We ran PET-MAD-S 1.6 (machine-learned potential) on LiInSSe (I2₁2₁2₁) (+1.5% [100] uniaxial strain) and found that its volume is 24.6 Å³ per atom.
We ran LDA on FePt₂Ni (P4/mmm) and found that its volume is 12.9 Å³ per atom.
When Y₂AlSi₂ (Immm) (under biaxial strain of -1% in the (001) plane) is calculated with LDA, the volume is 19.0 Å³ per atom. Measurements on unstrained Y2AlSi2 (Immm) find a volume of 20.17 Å³/atom (diffraction).
When Au₂In (I4/mcm) is calculated with SevenNet-0 (machine-learned potential), the volume is 21.7 Å³ per atom.
We ran HSE06 on CaInF₆ (Fm3̄m) and found that its volume is 20.2 Å³ per atom.
We ran PET-OMAD-S (machine-learned potential) on MgAuZn2Se4 (I-42m) and found that its volume is 23.7 Å³ per atom.
We ran PET-MAD-S 1.6 (machine-learned potential) on KInS (Cmcm) and found that its volume is 29.4 Å³ per atom.
When 1T-TiSe₂ (-1.2% [11̄00] uniaxial strain) is calculated with vdW-DF3-opt1, the volume is 20.9 Å³ per atom. Experiment gives unstrained TiSe2 (P-3m1) a volume of 21.60 Å³/atom (diffraction).
When B2 LaAg is calculated with r2SCAN, the volume is 27.8 Å³ per atom. In experiments on it, the volume is 26.58 Å³/atom (diffraction).
We ran r2SCAN on ZrIrAgAl (F4̄3m) and found that its volume is 16.8 Å³ per atom.
When CdY₂Ag (Fm3̄m) is calculated with r2SCAN, the volume is 25.0 Å³ per atom.
We ran HSE03 on TiAs (P6₃/mmc) and found that its volume is 17.0 Å³ per atom.
When HfZn₇ (Fm3̄m) is calculated with HSE06, the volume is 16.4 Å³ per atom.
When BaAg3Si (I4mm) is calculated with HSE06, the volume is 23.6 Å³ per atom.
When CsBaF₃ (R3c) is calculated with optB86b-vdW, the volume is 24.4 Å³ per atom.
When W₆PtAg (Pm3̄) is calculated with r²SCAN+rVV10, the volume is 15.6 Å³ per atom.
When Mg₃Zn₃GeO₈ (C2/m) is calculated with rigid-ion Morse (force field), the volume is 9.9 Å³ per atom.
When Ag₂Al₂TeSe₃ (C2) is calculated with PET-MAD-S 1.6+D3(BJ) (machine-learned potential), the volume is 25.6 Å³ per atom.
We ran r²SCAN+D3(BJ) on MgNbVO₂F₈ (Cm) (+2.4% [100] uniaxial strain) and found that its volume is 14.9 Å³ per atom.
When Sc₄GeSe₂O (P2/m) is calculated with MACE-MPA-0 (machine-learned potential), the volume is 18.3 Å³ per atom.
When BeTe (R-3m) is calculated with MACE-MPA-0+D3(BJ) (machine-learned potential), the volume is 23.0 Å³ per atom.
When BeHgGe2As4 (I-42m) is calculated with r2SCAN, the volume is 22.3 Å³ per atom.
We ran PBEsol on CuAlSe₂ (P4₂/m) and found that its volume is 24.7 Å³ per atom. Measurements on CuAlSe2 (I-42d) find a volume of 21.54 Å³/atom (diffraction).
We ran r2SCAN on ordered Ga₀.₄Al₀.₆As (Cm) (-1.6% [100] uniaxial strain) and found that its volume is 22.6 Å³ per atom.